Al5Ge [Cmmm]
functional: r2SCAN meta-GGA
crystallographic density D<sub>x</sub>: 3.54 g/cm^3
energy relative to competing phases: 105 meV per atom
energy of cohesion: 3.54 eV atom⁻¹
density of states at the Fermi energy: 0.37 per eV per atom

GaTi8N4 [I4/m], interstitial P
functional: r2SCAN meta-GGA
remark: for that concentration alone
binding energy (BE) of one additional P atom: -0.44 eV

Ba17CdCr12S36 [P1], (10-1) surface
functional: r2SCAN meta-GGA
remark: may be polar
surface formation energy: 0.7 J m-2

orthorhombic tin(II) selenide [Pnma, No. 62]
functional: r2SCAN+rVV10
K<sub>0</sub>: 30 GPa
observed: bulk modulus 39.8 GPa (GeS-type orthorhombic (Phase I), powder, 300 K, EOS fit to synchrotron XRD P-V data)

ordered Mg<sub>0.25</sub>Zn<sub>0.75</sub>Te [P-43m, No. 215]
functional: r2SCAN+rVV10
total magnetic moment per atom: 0.0 μ_B/atom

Hf<sub>2</sub>Ni<sub>6</sub>Pt [C2/m, No. 12]
functional: r2SCAN meta-GGA
shear modulus μ: 80 GPa
Young modulus: 212 GPa

Hf<sub>2</sub>TiC<sub>2</sub> [C2/m, No. 12]
functional: r2SCAN+rVV10
formation energy: -0.9 eV atom⁻¹

Mg31AuC48 [Cm]
functional: r2SCAN meta-GGA
volume per atom: 11 Å^3/atom

SrZnOSe [P6<sub>3</sub>mc, No. 186]
functional: HSE06 hybrid DFT
theoretical minimum direct band gap: 3.26 eV
theoretical E<sub>gap</sub> with SO coupling: 3.13 eV

Ce<sub>2</sub>Ni<sub>3</sub>Ru<sub>3</sub>B<sub>4</sub> [P6/mmm, No. 191]
functional: r2SCAN meta-GGA
shear modulus μ: 104 GPa
Young modulus: 266 GPa

Ag2HgGeSe2S2 [C2]
functional: a search for surface states (r2SCAN)
remark: may differ on a face or cut of like energy; a narrow gap among heavy atoms, without spin-orbit coupling
theoretical energy depth to which empty surface states extend into the bandgap: 0.00 eV
theoretical band gap narrowing due to occupied surface states: 0.00 eV
theoretical portion of the bandgap spanned by surface states: 0.00 eV

La<sub>2</sub>Cu<sub>5</sub>Zn<sub>12</sub> [R-3m, No. 166]
functional: r2SCAN+rVV10
theoretical electronic band gap: 0.0 eV